Calculated properties

crystal; space group; system; functional; remark; result; experiment
NbTa; P21/m; (100) slab, 8.4 Å film; PBEsol; -; density of states within about 0.2 eV of the Fermi level 1.258 states/eV per atom; -
PtSiZr; F-43m; (110) slab, 6.5 Å film; LDA; doubtful: it includes the strain energy of another functional's geometry; surface energy 2.40 J/m2; -
K2S2Se; Cmc21; -; PBE+D4; -; hole mass (harmonic mean over directions) 1.374 m_e; -
Hf2S6Zr; P-3m1; Cl_S defect (site 1 of 3), 1 in 24; r2SCAN+D3(BJ); -; substitution energy -0.20 eV; -
hexagonal GeSb2Te4; R-3m; (10-11) slab, 7.5 Å film; r²SCAN; doubtful: it includes the strain energy of another functional's geometry; surface energy 0.21 J/m2; -
Co3NiSi4; R3; V_Si^{0} defect (next to 6 Co, 1 Ni and 6 Si), 32-atom cell, from the pure elements; LDA; doubtful: it includes the strain energy of another functional's geometry; formation energy 1.85 eV; -
SnGe2STe2; Cm; (010) surface, 6.3 Å film; HSE06@PBE; -; electron affinity 4.03 eV; -
TiSnS3Se; P3m1; neutral Se-on-S antisite (site 1 of 6), 36-atom cell; r2SCAN+D3(BJ); -; "mean outward shift of the defect site's first shell of neighbours 0.053 Å; largest shift of a host atom 0.069 Å"; -
cubic Laves phase CaPt2; -; Au_Pt defect, 6.25% Au; PBEsol; -; density of states within about 0.4 eV of the Fermi level 0.579 states/eV per atom; -
Al2CS; R3m; (11-20) slab, 8.7 Å film; r²SCAN; -; surface energy 1.31 J/m2; -
AlAsGaSb; P3m1; -; PBEsol; -; "lattice constant a 4.180 Å; lattice constant c 6.875 Å"; -
3C-GaP; -; (110) slab, 11.5 Å film; HSE06@PBE; -; electron affinity 3.95 eV; electron affinity = 3.74 eV ((110) face, photoemission ionisation energy less the band gap)
Cr2O4Zn; I41/amd; V_O^{0} defect, 28-atom cell; r²SCAN; -; "mean outward shift of the defect site's first shell of neighbours -0.104 Å; largest shift of a host atom 0.317 Å"; -
C54 Ge2Ti; -; (001) slab, 6.6 Å film; revPBE; -; work function 3.85 eV; -
CNTi2; R-3m; (11-20) slab, 6.1 Å film; PBE; -; work function 3.70 eV; -
N4Na2PSb; I-4; -; LDA; -; formation energy -0.60 eV/atom; -
CoZn; P-6m2; (11-20) slab, 5.1 Å film; PBEsol; -; surface energy 1.77 J/m2; -
MoReS4; C2/m; 2D slab, 2 layers; r2SCAN+D3(BJ)-ATM; -; work function 4.52 eV; -
Ge2Si2Sn; Cm; -; PBEsol; -; computed band gap 0.00 eV; -
AlGaInSb3; P3m1; V_Al^{0} defect, 24-atom cell, from the pure elements; PBE; -; formation energy 1.86 eV; -
AsIn2Sb; R-3m; -; PBE; -; "density of states within about 0.2 eV of the Fermi level 0.547 states/eV per atom; mean Fermi velocity 7.972 10⁵ m/s"; -
CuPt-type GaInP2; -; (11-20) slab, 8.1 Å film; PBE; -; electron affinity 3.90 eV; -
hexagonal close-packed Pd; -; (0001) slab, 11.4 Å film; r²SCAN; -; work function 5.27 eV; Pd (Fm-3m): work function = 5.12 eV (given as chemical potential of solid metal)
FeCo3PtNi3; Pmm2; -; r²SCAN; doubtful: it includes the strain energy of another functional's geometry; formation energy -0.06 eV/atom; -